Computed values

Q: What does GW (G₀W₀@PBE) give for Mg$_{3}$O$_{4}$Zn (space group No. 156)?
A: The computed band-gap energy is 3.86 eV.

Q: What does GGA-PBEsol give for O$_{9}$Pb$_{3}$SiTi$_{2}$ (space group No. 123) (under 2.5 GPa)?
A: The computed band-gap energy is 1.12 eV.

Q: What does HSE06@PBE give for Ge3SSeTe (space group Cm) (+0.8% uniaxial strain along [001])?
A: The computed band-gap energy is 0.22 eV.

Q: What does DFT-LDA give for Sn3PO4F3 (space group R3) (+1% biaxial strain in the (0001) plane)?
A: The computed band-gap energy is 3.71 eV.
When unstrained Sn3PO4F3 (R3) is measured, the band gap is 4.31 eV (powder, 295 K, diffuse reflectance).

Task: estimate the HSE result for Al$_{2}$GaInO$_{6}$ (space group No. 164).
Answer: computed band-gap energy 4.41 eV

Q: What does GW (G₀W₀@PBE) give for α-Al$_{2}$O$_{3}$?
A: The computed band-gap energy is 8.51 eV.
In experiments on it, the band gap is 9.57 eV (at an unstated temperature, by vacuum ultraviolet spectroscopy).

Q: What does HSEsol give for a sheet of GaTe (using the GaSe cell parameters)?
A: The computed band-gap energy is 1.37 eV.

Q: What does HSE give for a sheet of HfSiTe?
A: The computed band-gap energy is 0.00 eV.

Q: What does PBEsol+SOC give for rocksalt SeSn?
A: The computed band-gap energy is 0.21 eV.
As measured, SeSn (phase not stated) has a band gap of 0.9 eV (indirect, bulk).

Q: What does GGA-PBEsol give for Al$_{5}$CuNi$_{3}$Rh (space group No. 99)?
A: The computed band-gap energy is 0.00 eV.

Task: estimate the HSE result for Na6SiWO8 (space group P2).
Answer: computed band-gap energy 4.55 eV

Q: What does GGA-PBEsol give for CaHf$_{2}$S$_{6}$W$_{2}$ (space group No. 123) (under 10 GPa)?
A: The computed band-gap energy is 0.00 eV.